First-principles data

Boltzmann equation in r²SCAN predicts that Cu2BeSiS4 [I-4] (temperature: 300) has a mean lattice thermal conductivity at 300 K by the Boltzmann equation in r2SCAN of 7.98 W/(m K), a lattice thermal conductivity in r2SCAN at 300 K in the worst direction of 7.70 W/(m K), a ratio of the best direction's lattice thermal conductivity to the worst's at 300 K by the Boltzmann equation in r2SCAN of 1.10, a mean width of the phonons, as a share of their frequency, at 300 K by the Boltzmann equation in r2SCAN of 1.97 % and a share of the lattice thermal conductivity that is tunnelling between modes at 300 K by the Boltzmann equation in r2SCAN of 1.66 %.

Boltzmann equation in r²SCAN predicts that MgCo2O4 [Fd-3m] (temperature: 300) has a mean lattice thermal conductivity at 300 K by the Boltzmann equation in r2SCAN of 64.18 W/(m K), a lattice thermal conductivity in its worst direction at 300 K by the Boltzmann equation in r2SCAN of 64.18 W/(m K), a ratio of the best direction's lattice thermal conductivity to the worst's at 300 K by the Boltzmann equation in r2SCAN of 1.00, a mean width of the phonons, as a share of their frequency, at 300 K by the Boltzmann equation in r2SCAN of 0.39 % and a share of the lattice thermal conductivity that is tunnelling between modes at 300 K by the Boltzmann equation in r2SCAN of 1.68 %.

Boltzmann equation in r²SCAN gives rhombohedral CoBO₃ [R3̄c] (temperature: 300) a mean lattice thermal conductivity at 300 K by the Boltzmann equation in r2SCAN of 68.52 W/(m K), a lattice thermal conductivity in r2SCAN at 300 K in the worst direction of 64.5 W/(m K), a ratio of the best direction's lattice thermal conductivity to the worst's at 300 K by the Boltzmann equation in r2SCAN of 1.09, a mean width of the phonons, as a share of their frequency, at 300 K by the Boltzmann equation in r2SCAN of 0.50 % and a share of the lattice thermal conductivity that is tunnelling between modes at 300 K by the Boltzmann equation in r2SCAN of 0.00 %.

Boltzmann equation in r²SCAN predicts that orthorhombic ZrSn₂O₆ [Pbcn] (temperature: 300) has a mean lattice thermal conductivity at 300 K by the Boltzmann equation in r2SCAN of 12.17 W/(m K), a lattice thermal conductivity in its worst direction at 300 K by the Boltzmann equation in r2SCAN of 11.04 W/(m K), a ratio of the best direction's lattice thermal conductivity to the worst's at 300 K by the Boltzmann equation in r2SCAN of 1.24, a mean width of the phonons, as a share of their frequency, at 300 K by the Boltzmann equation in r2SCAN of 1.10 % and a share of the lattice thermal conductivity that is tunnelling between modes at 300 K by the Boltzmann equation in r2SCAN of 5.00 %.

Boltzmann equation in r²SCAN gives tetragonal cadmium diphosphide [I4₁22] (temperature: 300) a mean lattice thermal conductivity at 300 K by the Boltzmann equation in r2SCAN of 5.22 W/(m K), a lattice thermal conductivity in r2SCAN at 300 K in the worst direction of 4.35 W/(m K), a ratio of the lattice thermal conductivity in r2SCAN at 300 K in the best direction to that in the worst of 1.6, a mean width of the phonons, as a share of their frequency, in r2SCAN at 300 K of 1.6 % and a share of the lattice thermal conductivity that is tunnelling between modes at 300 K by the Boltzmann equation in r2SCAN of 1.44 %. In the lab, CdP2 (P43212) shows a thermal conductivity of 15 W/(m K) (single crystal, 300 K).

Boltzmann equation in r²SCAN+rVV10 predicts that cubic BeAlB [F4̄3m] (temperature: 300, grain: 20) (remark: without scattering by electrons) has a mean lattice thermal conductivity at 300 K by the Boltzmann equation in r2SCAN of 30.05 W/(m K), a lattice thermal conductivity in its worst direction at 300 K by the Boltzmann equation in r2SCAN of 30.05 W/(m K), a ratio of the best direction's lattice thermal conductivity to the worst's at 300 K by the Boltzmann equation in r2SCAN of 1.00 and a mean lattice thermal conductivity in r2SCAN with dispersion forces at 300 K in grains of 20 nm of 9.5 W/(m K).

Boltzmann equation in r²SCAN+rVV10 gives orthorhombic KBa₂AlTe₄ [Pnma] (temperature: 300) a mean lattice thermal conductivity at 300 K by the Boltzmann equation in r2SCAN of 0.36 W/(m K), a lattice thermal conductivity in its worst direction at 300 K by the Boltzmann equation in r2SCAN of 0.33 W/(m K), a ratio of the best direction's lattice thermal conductivity to the worst's at 300 K by the Boltzmann equation in r2SCAN of 1.19, a mean width of the phonons, as a share of their frequency, in r2SCAN with dispersion forces at 300 K of 4.6 % and a share of the lattice thermal conductivity that is tunnelling between modes in r2SCAN with dispersion forces at 300 K of 44 %.

Boltzmann equation in r²SCAN predicts that orthorhombic CuNb₃O₈ [Ibam] (temperature: 300) has a mean lattice thermal conductivity at 300 K by the Boltzmann equation in r2SCAN of 3.12 W/(m K), a lattice thermal conductivity in r2SCAN at 300 K in the worst direction of 2.51 W/(m K), a ratio of the lattice thermal conductivity in r2SCAN at 300 K in the best direction to that in the worst of 1.5, a mean width of the phonons, as a share of their frequency, in r2SCAN at 300 K of 4.0 % and a share of the lattice thermal conductivity that is tunnelling between modes at 300 K by the Boltzmann equation in r2SCAN of 30.37 %.

Boltzmann equation in r²SCAN+rVV10 predicts that monoclinic KAsS₂ [C2/c] (temperature: 300) has a mean lattice thermal conductivity at 300 K by the Boltzmann equation in r2SCAN of 0.53 W/(m K), a lattice thermal conductivity in its worst direction at 300 K by the Boltzmann equation in r2SCAN of 0.40 W/(m K), a ratio of the best direction's lattice thermal conductivity to the worst's at 300 K by the Boltzmann equation in r2SCAN of 1.48, a mean width of the phonons, as a share of their frequency, in r2SCAN with dispersion forces at 300 K of 5.5 % and a share of the lattice thermal conductivity that is tunnelling between modes in r2SCAN with dispersion forces at 300 K of 52 %.

Boltzmann equation in r²SCAN predicts that NbBO4 [I41/amd] (temperature: 300) has a mean lattice thermal conductivity at 300 K by the Boltzmann equation in r2SCAN of 38.47 W/(m K), a lattice thermal conductivity in r2SCAN at 300 K in the worst direction of 34.6 W/(m K), a ratio of the best direction's lattice thermal conductivity to the worst's at 300 K by the Boltzmann equation in r2SCAN of 1.34, a mean width of the phonons, as a share of their frequency, at 300 K by the Boltzmann equation in r2SCAN of 0.65 % and a share of the lattice thermal conductivity that is tunnelling between modes at 300 K by the Boltzmann equation in r2SCAN of 1.22 %.

Boltzmann equation in r²SCAN+rVV10 predicts that orthorhombic beryllia [Pnma] (temperature: 300, grain: 20) has a mean lattice thermal conductivity at 300 K by the Boltzmann equation in r2SCAN of 137.13 W/(m K), a lattice thermal conductivity in its worst direction at 300 K by the Boltzmann equation in r2SCAN of 87.14 W/(m K), a ratio of the best direction's lattice thermal conductivity to the worst's at 300 K by the Boltzmann equation in r2SCAN of 2.12, a mean width of the phonons, as a share of their frequency, at 300 K by the Boltzmann equation in r2SCAN of 0.50 %, a share of the lattice thermal conductivity that is tunnelling between modes at 300 K by the Boltzmann equation in r2SCAN of 0.49 % and a mean lattice thermal conductivity in r2SCAN with dispersion forces at 300 K in grains of 20 nm of 26.5 W/(m K). Measurements on BeO (P63mc) find a thermal conductivity of 250 W/(m K) (substrate).

Boltzmann equation in r²SCAN predicts that triclinic GaSiP₂ON₅ [P1] (temperature: 300) has a mean lattice thermal conductivity at 300 K by the Boltzmann equation in r2SCAN of 39.65 W/(m K), a lattice thermal conductivity in r2SCAN at 300 K in the worst direction of 32.3 W/(m K), a ratio of the best direction's lattice thermal conductivity to the worst's at 300 K by the Boltzmann equation in r2SCAN of 1.42, a mean width of the phonons, as a share of their frequency, at 300 K by the Boltzmann equation in r2SCAN of 0.57 % and a share of the lattice thermal conductivity that is tunnelling between modes at 300 K by the Boltzmann equation in r2SCAN of 0.26 %.

Boltzmann equation in r²SCAN+rVV10 predicts that cubic thallium arsenic selenide [P2₁3] (temperature: 300) has a mean lattice thermal conductivity at 300 K by the Boltzmann equation in r2SCAN of 0.30 W/(m K), a lattice thermal conductivity in its worst direction at 300 K by the Boltzmann equation in r2SCAN of 0.30 W/(m K), a ratio of the best direction's lattice thermal conductivity to the worst's at 300 K by the Boltzmann equation in r2SCAN of 1.00, a mean width of the phonons, as a share of their frequency, in r2SCAN with dispersion forces at 300 K of 6.9 % and a share of the lattice thermal conductivity that is tunnelling between modes in r2SCAN with dispersion forces at 300 K of 49 %. As measured, Tl3AsSe3 (hexagonal, R3m) has a thermal conductivity of 0.35 W/(m K) (single crystal, 300 K).

Boltzmann equation in r²SCAN+rVV10 gives orthorhombic CsRb₂TaTe₄ [Pnma] (temperature: 300) a mean lattice thermal conductivity at 300 K by the Boltzmann equation in r2SCAN of 0.25 W/(m K), a lattice thermal conductivity in its worst direction at 300 K by the Boltzmann equation in r2SCAN of 0.23 W/(m K), a ratio of the best direction's lattice thermal conductivity to the worst's at 300 K by the Boltzmann equation in r2SCAN of 1.12, a mean width of the phonons, as a share of their frequency, in r2SCAN with dispersion forces at 300 K of 5.7 % and a share of the lattice thermal conductivity that is tunnelling between modes in r2SCAN with dispersion forces at 300 K of 39 %.

Boltzmann equation in r²SCAN predicts that rock-salt magnesium sulphide [Fm3̄m] (temperature: 300) has a mean lattice thermal conductivity at 300 K by the Boltzmann equation in r2SCAN of 16.96 W/(m K), a lattice thermal conductivity in r2SCAN at 300 K in the worst direction of 17.0 W/(m K), a ratio of the best direction's lattice thermal conductivity to the worst's at 300 K by the Boltzmann equation in r2SCAN of 1.00, a mean width of the phonons, as a share of their frequency, at 300 K by the Boltzmann equation in r2SCAN of 1.34 % and a share of the lattice thermal conductivity that is tunnelling between modes at 300 K by the Boltzmann equation in r2SCAN of 1.20 %.

Boltzmann equation in r²SCAN+rVV10 predicts that monoclinic Mo₃Te₂Se₄ [C2/c] (temperature: 300) has a mean lattice thermal conductivity at 300 K by the Boltzmann equation in r2SCAN of 21.07 W/(m K), a lattice thermal conductivity in its worst direction at 300 K by the Boltzmann equation in r2SCAN of 2.01 W/(m K), a ratio of the best direction's lattice thermal conductivity to the worst's at 300 K by the Boltzmann equation in r2SCAN of 15.26, a mean width of the phonons, as a share of their frequency, at 300 K by the Boltzmann equation in r2SCAN of 0.36 % and a share of the lattice thermal conductivity that is tunnelling between modes at 300 K by the Boltzmann equation in r2SCAN of 0.40 %.

Boltzmann equation in r²SCAN gives rhombohedral GdLu₃O₆ [R3] (temperature: 300) (remark: without scattering by spins) a mean lattice thermal conductivity at 300 K by the Boltzmann equation in r2SCAN of 11.48 W/(m K), a lattice thermal conductivity in r2SCAN at 300 K in the worst direction of 10.8 W/(m K) and a ratio of the best direction's lattice thermal conductivity to the worst's at 300 K by the Boltzmann equation in r2SCAN of 1.10.

Boltzmann equation in r²SCAN gives rhombohedral Li₃Hf₄Ni₄In₃Sn [R3m] (temperature: 300) a mean lattice thermal conductivity at 300 K by the Boltzmann equation in r2SCAN of 7.98 W/(m K), a lattice thermal conductivity in its worst direction at 300 K by the Boltzmann equation in r2SCAN of 7.86 W/(m K), a ratio of the best direction's lattice thermal conductivity to the worst's at 300 K by the Boltzmann equation in r2SCAN of 1.05, a mean width of the phonons, as a share of their frequency, at 300 K by the Boltzmann equation in r2SCAN of 0.62 % and a share of the lattice thermal conductivity that is tunnelling between modes at 300 K by the Boltzmann equation in r2SCAN of 1.86 %.

Boltzmann equation in r²SCAN+rVV10 predicts that hexagonal zirconium dibromide [P6₃/mmc] (temperature: 300) has a mean lattice thermal conductivity at 300 K by the Boltzmann equation in r2SCAN of 14.77 W/(m K), a lattice thermal conductivity in its worst direction at 300 K by the Boltzmann equation in r2SCAN of 1.50 W/(m K), a ratio of the best direction's lattice thermal conductivity to the worst's at 300 K by the Boltzmann equation in r2SCAN of 14.31, a mean width of the phonons, as a share of their frequency, at 300 K by the Boltzmann equation in r2SCAN of 0.51 % and a share of the lattice thermal conductivity that is tunnelling between modes at 300 K by the Boltzmann equation in r2SCAN of 0.16 %.

Boltzmann equation in r²SCAN+rVV10 predicts that monoclinic Cs₂CdSnSe₄ [C2/c] (temperature: 300) has a mean lattice thermal conductivity at 300 K by the Boltzmann equation in r2SCAN of 0.30 W/(m K), a lattice thermal conductivity in its worst direction at 300 K by the Boltzmann equation in r2SCAN of 0.23 W/(m K), a ratio of the best direction's lattice thermal conductivity to the worst's at 300 K by the Boltzmann equation in r2SCAN of 1.48, a mean width of the phonons, as a share of their frequency, in r2SCAN with dispersion forces at 300 K of 6.8 % and a share of the lattice thermal conductivity that is tunnelling between modes in r2SCAN with dispersion forces at 300 K of 45 %.

Boltzmann equation in r²SCAN+rVV10 gives orthorhombic Sn₂SeS [Pmc2₁] (temperature: 300) a mean lattice thermal conductivity at 300 K by the Boltzmann equation in r2SCAN of 1.78 W/(m K), a lattice thermal conductivity in its worst direction at 300 K by the Boltzmann equation in r2SCAN of 1.10 W/(m K), a ratio of the best direction's lattice thermal conductivity to the worst's at 300 K by the Boltzmann equation in r2SCAN of 2.69, a mean width of the phonons, as a share of their frequency, at 300 K by the Boltzmann equation in r2SCAN of 2.10 % and a share of the lattice thermal conductivity that is tunnelling between modes at 300 K by the Boltzmann equation in r2SCAN of 4.74 %.

Boltzmann equation in r²SCAN predicts that Ru3RhSb9Te3 [R3] (temperature: 300, grain: 50) has a mean lattice thermal conductivity at 300 K by the Boltzmann equation in r2SCAN of 11.87 W/(m K), a lattice thermal conductivity in its worst direction at 300 K by the Boltzmann equation in r2SCAN of 11.67 W/(m K), a ratio of the best direction's lattice thermal conductivity to the worst's at 300 K by the Boltzmann equation in r2SCAN of 1.05, a mean width of the phonons, as a share of their frequency, at 300 K by the Boltzmann equation in r2SCAN of 0.27 %, a share of the lattice thermal conductivity that is tunnelling between modes at 300 K by the Boltzmann equation in r2SCAN of 0.86 % and a mean lattice thermal conductivity in r2SCAN at 300 K in grains of 50 nm of 3.5 W/(m K).

Boltzmann equation in r²SCAN predicts that trigonal NaGa₃N₃H [P3m1] (temperature: 300) has a mean lattice thermal conductivity at 300 K by the Boltzmann equation in r2SCAN of 34.09 W/(m K), a lattice thermal conductivity in r2SCAN at 300 K in the worst direction of 7.47 W/(m K), a ratio of the lattice thermal conductivity in r2SCAN at 300 K in the best direction to that in the worst of 6.3, a mean width of the phonons, as a share of their frequency, in r2SCAN at 300 K of 0.6 % and a share of the lattice thermal conductivity that is tunnelling between modes at 300 K by the Boltzmann equation in r2SCAN of 0.25 %.

Boltzmann equation in r²SCAN predicts that orthorhombic CuSi₂O₅ [Pnma] (temperature: 300) (remark: without scattering by spins) has a mean lattice thermal conductivity at 300 K by the Boltzmann equation in r2SCAN of 6.60 W/(m K), a lattice thermal conductivity in r2SCAN at 300 K in the worst direction of 1.99 W/(m K) and a ratio of the lattice thermal conductivity in r2SCAN at 300 K in the best direction to that in the worst of 6.7.